Calculations on RhSrRbF$_{6}$ (F-43m, No. 216) with PBEsol yield a conduction-band effective mass of 1.83 m_e.

Calculations on MnNb$_{2}$Se$_{4}$ (C2/m, No. 12) (ferromagnetic) with AM05 yield a density of states within about 0.4 eV of the Fermi energy of 0.507 states/eV per atom, a DOS spin polarization near E$_{F}$ of 11.22 % and a maximum spin magnetic moment on a single atom of 3.790 μ_B.

With PBEsol, we obtain for InLaS$_{2}$ (R-3m, No. 166) a direction-averaged hole mass m$_{h}$ (harmonic mean) of 0.349 m_e.

With PBEsol, we obtain for Fe4IrGa5 (P4/mmm) (on the lattice of Fe4IrAl5) a density of states within about 0.2 eV of the Fermi energy of 0.889 states/eV per atom, a DOS spin polarization near E$_{F}$ of -64.68 % and a maximum spin magnetic moment on a single atom of 0.792 μ_B.

Calculations on CoRu$_{3}$Mn (I4mm, No. 107) (using the MnFe$_{3}$Co cell parameters) with r²SCAN yield a mean nearest-neighbor separation of 2.423 Å and a Ru-site bond length averaged over the 8 nearest neighbours of 2.477 Å.

Calculations on Ag5PO4F2 (Amm2) (+1.5% uniaxial strain along [100]) with SOGGA yield a strain energy per atom of 0.577 meV atom⁻¹ and an axial stress under uniaxial loading (tensile positive) of 0.861 GPa.

With SevenNet-0 (machine-learned potential), we obtain for Sr2B2SiO7 (P-421m) an elastic constant C$_{44}$ of 66.28 GPa, a VRH Poisson's ratio of 0.264, a longitudinal sound velocity v$_{l}$ (polycrystalline) of 7.420 km s⁻¹, a S-wave velocity of the polycrystalline material of 4.202 km s⁻¹ and a Debye temperature from elastic wave velocities of 616.5 K.

With r²SCAN, we obtain for Hf2TiVO8 (Pmm2) a volume per atom of 12 Å³ per atom.

Calculations on CdZnHfMg (I4/mmm, No. 139) with PBEsol yield a calculated bandgap energy of 0.0 eV.

With PET-OMat-S (machine-learned potential), we obtain for ScLuTe$_{2}$ (P-3m1, No. 164) (remark: without LO-TO splitting) a top zone-centre optical mode of 209 cm^-1.

Calculations on ordered Mg$_{0.4}$Hg$_{0.4}$Zn$_{0.2}$Se (R3m, No. 160) with PET-OMat-S (machine-learned potential) (remark: without LO-TO splitting) yield a top zone-centre optical mode of 298 cm^-1.

Calculations on zirconium trisulfide (Cmcm, No. 63) (+1.5% strain along [001], no Poisson relaxation) with EV93 (remark: doubtful) yield a direction-averaged hole mass m$_{h}$ (harmonic mean) of 1.242 m_e. When unstrained ZrS3 (P21/m) is measured, the hole mass is 0.49 m_e (along a, nano-ARPES).

With PBEsol, we obtain for PdCo$_{3}$ (Pmmn, No. 59) a volume per atom of 12 Å³ per atom.

With PBEsol, we obtain for Ga$_{2}$PdPtSc$_{2}$ (P-6m2, No. 187) a bulk modulus of 127 GPa.

Calculations on Sn$_{2}$Al$_{4}$IrCe (P4/mmm, No. 123) with HSE06 yield a net spin moment of 0.1 μB per atom.

Calculations on Al$_{2}$Ru$_{2}$La$_{2}$C (C2/m, No. 12) with PET-OMat-S (machine-learned potential) yield a volume per atom of 20 Å³ per atom.